First-principles data

| Crystal | Space group | Case | Theory | Remark | Average volume per atom [Å³/atom] | lab value |
|---|---|---|---|---|---|---|
| TiCr3Al2C2 | P3m1 | - | PBEsol | - | 11 | - |
| BaNi2AsSb | I4mm | +3% uniaxial strain along [001] | MACE-MPA-0 (machine-learned potential) | - | 22 | - |
| ordered In0.5Al0.5Bi | P-4m2 | +0.8% isotropic strain within the (001) plane | PBE | - | 37 | - |
| Na2Cd3Te4 | P-43m | at 1.5 GPa | PET-OMat-S (machine-learned potential) | - | 34 | - |
| ordered Ge0.125Si0.875 | R3m | - | GFN1-xTB (tight binding) | - | 22 | - |
| zinc-blende GaAs | F-43m | - | AM05 | - | 23 | volume 22.59 Å³/atom (diffraction) |
| ordered Hf0.25Ti0.75O2 | P2/m | - | PET-OMat-S (machine-learned potential) | - | 11 | - |
| WS2 | P21/c | - | PBEsol | - | 17 | WS2 (R3m): volume 17.74 Å³/atom (diffraction) |
| Ba3RhSbO7 | I4mm | - | optB88-vdW | - | 16 | - |
| FeCo2NiB4 | Amm2 | -1.2% [001] uniaxial strain | PBEsol | - | 8 | - |
| Zn7S4Se3 | R3m | R3m-type order, 14% pairs of dissimilar atoms | LDA | - | 20 | - |
| Ti2W2Cu | Cm | - | PBEsol | - | 15 | - |
| Li4V3Mn3O12 | F222 | - | PBE+U | - | 10 | - |
| Ba3ZrHf2O9 | P4/mmm | +1% isotropic strain within the (001) plane | r2SCAN | - | 15 | - |
| GaAl3O6 | R3 | - | MACE-MPA-0+D3(BJ) (machine-learned potential) | - | 9 | - |
| FeIrP | Amm2 | -3% isotropic strain within the (001) plane | PBE | - | 13 | - |
| MnPbO3 | R3c | - | PBEsol | not the ground state | 11 | - |
| ordered ReMoSe0.5Te3.5 | Pm | - | r2SCAN+rVV10 | - | 25 | - |
| titanium orthosilicate (TiSiO4) | P-3m1 | 6 GPa | PET-OMat-S (machine-learned potential) | - | 20 | - |
| cubic perovskite GeTiO3 | - | - | SevenNet-0 (machine-learned potential) | - | 12 | - |
| SbGa5As6 | P31m | - | PBEsol | - | 24 | - |
| NiGa2SnO6 | P-6m2 | - | optB88-vdW | - | 12 | - |
| Ti4MoN5 | R-3m | +1.5% uniaxial strain along [0001] | PET-OMAD-S (machine-learned potential) | - | 9 | - |
| InGaAs2 | P4/mmm | - | PW91 | - | 23 | - |
| Ti2W2RuCu3 | I4mm | - | vdW-DF | - | 15 | - |
| Nb3V2N5 | I4/mmm | -0.5% isotropic strain within the (001) plane | PET-OMat-S (machine-learned potential) | - | 10 | - |
| Nb4TaVC2N4 | Cm | -1% uniaxial strain along [100] | PBEsol | - | 10 | - |
| L10 NiPt | P4/mmm | - | r2SCAN | - | 13 | - |
| ordered Ga0.25Al0.75P0.25Sb0.5As0.25 | Pm | - | LDA | - | 24 | - |
| CdZn2O3 | Cm | - | PBE | - | 14 | - |
| aluminum orthotantalate (AlTaO4) | C2/m | - | MACE-MPA-0 (machine-learned potential) | - | 12 | volume 11.73 Å³/atom (diffraction) |
| alpha-quartz silicon(IV) oxide | - | - | r2SCAN | doubtful | 13 | volume 12.54 Å³/atom (diffraction) |